LuSbSe [P4/nmm] was studied in rev-vdW-DF2, where its formation enthalpy equals -1.20 eV/atom.
Within GGA-PBEsol, SrIrSi [#198] is found to have an ω_log of 4.9 meV, a clean-limit London penetration depth of 96 nm, an intrinsic coherence length ξ_0 of 13 nm, a relative width of the superconducting gap distribution on the Fermi surface of 11 % and an electron–phonon coupling constant times mean square phonon energy of 344 meV².
Within r²SCAN+rVV10, at 0 K, by one route, delta-aluminum oxyhydroxide [#31] is found to have a spontaneous polarization P_s of 21.8 μC/cm2.
Within PBEsol, Reuss's bound at 300 K, ScIr2P2 [#164] is found to have a PBEsol Reuss bulk modulus K_R at room temperature of 163 GPa.
Within r2SCAN meta-GGA, Ba2Ca(BO3)2 [#166] is found to have a clamped-ion dielectric permittivity ε(∞) of 3.24, a lowest zone-center optical phonon frequency of 39 1/cm and a highest phonon frequency at Γ with the non-analytical term correction of 1334 1/cm.
Within r²SCAN, of the electrons alone, at long wavelengths, InS [I4/mmm] is found to have an optical refractive index of 3.360 and a birefringence δ of 0.280.
Within r²SCAN with spin-orbit coupling, Rb3HfSbS2 [Cm] is found to have a fraction of the CBM spin texture along a single axis (r2SCAN) of 100 %, a r2SCAN spin splitting at the conduction band minimum of 27 meV, a uniaxial share of the spin texture around the valence band maximum, calculated with r2SCAN of 100 %, a r2SCAN spin splitting at the valence band maximum of 45 meV and a Rashba parameter at the conduction band minimum (r2SCAN) of 0.85 eV Å.
Within an independent-particle absorption spectrum (r²SCAN, shifted to HSE06's gap), boron sulfide [#1] is found to have a Δn(589 nm) of 0.718, a refractive index n (λ = 589 nm) of 2.24 and a calculated offset of the absorption edge above E_g of 0.02 eV.
Within r2SCAN meta-GGA, lanthanum yttrium sulfide [#161] is found to have a magnetic moment per atom of 0.00 μB/atom.
delta-tantalum nitride [#225] (compare: structure) was studied in GGA-PBE, where its PBE-optimized volume equals 10.77 Å³/atom and its formation energy ΔE_f at the Perdew–Burke–Ernzerhof level equals -0.827 eV/atom. In the lab, TaN (P6/mmm) shows a volume of 11.31 Å³/atom (diffraction). In the lab, TaN (hexagonal) shows a formation enthalpy of -251 kJ/mol, or -1.3 eV/atom (298 K).
Within GGA-PBEsol, Th2SbP [R-3m] is found to have an intrinsic (phonon-limited) resistivity along the easy transport direction at room temperature of 23.60 μΩ cm, a ratio of the largest to the smallest principal resistivity of 3.49, a phonon-limited electrical resistivity at 77 K from the Ziman formula of 5.78 μΩ cm, a phonon-limited temperature coefficient of resistivity α (300 K) of 0.355 % per K, a Drude relaxation time at room temperature of 22.0 fs and a ħω_p (PBEsol) of 2.68 eV.
ThOs2Ge2 [#129] was studied in r2SCAN meta-GGA, where its V/N equals 18.4 Å³/atom.
NaMg2Au [#225] was studied in r2SCAN meta-GGA, where its calculated energy gap equals 0.00 eV.
Within r2SCAN meta-GGA, K2Al2Sb2O7 [#166] is found to have a magnetic moment per atom of 0.00 μB/atom.
NaGeI3 [R3c] was studied in r²SCAN+rVV10, where its formation enthalpy equals -0.73 eV/atom.
Within HSE06 hybrid DFT, elpasolite Cs2KScCl6 is found to have a calculated E_g (direct) of 5.70 eV.